PBEsol run on Nb3SnPb2O9 (P-3m1), uniaxially strained by +2% along [11-20] finished: volume = 13 Å³ per atom
PBE run on Cd2HgS3 (P6_3mc) finished: density = 5.467 g/cm³, mean distance to the nearest neighbour = 2.576 Å, lattice constant a = 4.213 Å, lattice constant c = 20.62 Å, mean distance from the Cd site to its 4 nearest neighbours = 2.573 Å
PBE run on SnCuIn2 (Fm-3m) finished: volume = 24 Å³ per atom
PET-OMat-S (machine-learned potential) run on Sn2CuCoNb2 (P3m1) finished: volume = 17 Å³ per atom
PBEsol run on ZnCd3S2Se2 (Pm), +2.4% (001) biaxial strain, out-of-plane dimension fixed finished: hole mass (harmonic mean over directions) = 0.206 m_e, energy relative to the unstrained cell = 10.59 meV/atom, mean in-plane stress, positive in tension = 2.948 GPa
PBEsol run on CsBr (Pm-3m), using the TlBr cell parameters finished: shear modulus (Hill average) = 23.03 GPa, Young's modulus (Hill average) = 60.00 GPa, elastic constant C11 = 68.08 GPa, elastic constant C12 = 41.98 GPa, elastic constant C44 = 33.68 GPa [experimental value: unstrained CsBr (cubic, Pm-3m): shear modulus 8.8 GPa (polycrystal, 293 K), Young's modulus 23 GPa (polycrystal, 293 K)]
MACE-MPA-0 (machine-learned potential) run on NbLaCa2O6 (Pmm2) finished: lowest optical phonon at the zone centre (negative if imaginary) = -136.6 cm⁻¹
PET-OMat-S (machine-learned potential) run on ordered TaAs0.5P0.5 (Imm2), biaxially strained by +1% in the (001) plane finished: energy relative to the unstrained cell = 3.681 meV/atom, mean in-plane stress, positive in tension = 3.450 GPa
PBE run on alpha-Ga, biaxially strained by +3.6% in the (100) plane finished: density of states within about 0.2 eV of the Fermi level = 0.246 states/eV per atom, energy relative to the unstrained cell = 9.943 meV/atom, mean in-plane stress, positive in tension = 2.054 GPa
PBE run on ordered Ga0.5Al1.5O3 (R-3), biaxially strained by -1% in the (0001) plane finished: volume = 9 Å³ per atom
MACE-MPA-0 (machine-learned potential) run on CdLu2S4 thiospinel, biaxially strained by +1.6% in the (001) plane finished: volume = 25 Å³ per atom [experimental value: unstrained CdLu2S4 (Fd-3m): volume 23.41 Å³/atom (diffraction)]
PBEsol run on ZnMnCdS3 (Imm2), biaxially strained by +0.75% in the (001) plane finished: net magnetic moment = 0.0 μB per atom